formula	space group	case	method	remark	average volume per atom [Å^3/atom]	experimental value
tetragonal MgGeO2	P4mm, No. 99	at 1.5 gigapascals	rev-vdW-DF2	-	13.6	-
MoWN2	P-3m1	-1.2% uniaxial strain along [0001]	PBE	-	10.1	-
monoclinic MgTiO3	C2/m, No. 12	biaxial ε∥ = +2%, (001) plane	rigid-ion Morse (force field)	-	11.6	unstrained MgTiO3 (R-3): volume 10.25 Å³/atom (diffraction)
rhombohedral Mn2PBr	R3m, No. 160	at 2 gigapascals	PBE	not the ground state	20.0	-